In the lab, Si0.5Ge0.5 (diamond-type random alloy, Fd-3m) shows a highest zone-centre phonon of 490 cm⁻¹ (film, 300 K, Raman scattering). We ran Tersoff (force field) on SiGe (R-3m, #166) (+3% (10-10) biaxial strain, out-of-plane dimension fixed) (remark: without LO-TO splitting) and found that its highest zone-center phonon frequency is 473 cm-1.